C8H10N14O4 (P-1): theory against experiment

Volume. Calculations give 9.687 Å³/atom with rVV10, 9.701 Å³/atom with r2SCAN+D4, 9.96 Å³/atom with HSE06+D3, 9.665 Å³/atom with r2SCAN+D3(BJ) and 9.48 Å³/atom with r2SCAN+rVV10. Measurements give 9.96 Å³/atom (150 K, diffraction).